Calculations on Bi2Na2SrZn (space group R-3m) with HSE06 yield a net moment of 0.0 μB per atom. With PBEsol, we obtain for CsCaAuHg$_{3}$ (space group P3m1) a volume of 30 Å³ per atom. Calculations on ZnBe$_{2}$WN$_{4}$ (space group Pc) with r2SCAN yield a net moment of 0.0 μB per atom. Calculations on Ba$_{3}$I$_{5}$Cl (space group Amm2) with r²SCAN+rVV10 yield a density of 4.99 g/cm³, an energy above competing phases of 87 meV/atom and a cohesive energy of 3.88 eV/atom. With HSE06, we obtain for ThTeSe (space group Pnma) a theoretical band gap of 0.5 eV. With r²SCAN, of the electrons alone, at long wavelengths, we obtain for LiSm$_{3}$SiS$_{7}$ (space group P6$_{3}$) a birefringence of 0.003 and a refractive index of 2.547. Calculations on Cs$_{2}$GeO$_{3}$ (space group Cmce) with r²SCAN+rVV10 yield a volume of 21 Å³ per atom. As measured, Cs2GeO3 (P21/c) has a volume of 22.51 Å³/atom (diffraction). Calculations on ZnHfF6 (space group R-3) with r2SCAN yield an electronic permittivity by r2SCAN of 2.20. With r2SCAN, we obtain for K$_{2}$Pt (space group I4/mcm) a net moment of 0.1 μB per atom. With r²SCAN+rVV10, we obtain for Fe$_{3}$Pt$_{2}$Al (space group Cmmm) a net moment of 1.5 μB per atom. With r²SCAN+rVV10, we obtain for GeBrF$_{5}$ (space group C2/c) an energy of formation of -2.0 eV per atom. With HSE06, we obtain for Al$_{10}$SiO$_{17}$ (space group P6$_{3}$mc) a theoretical band gap of 6.6 eV.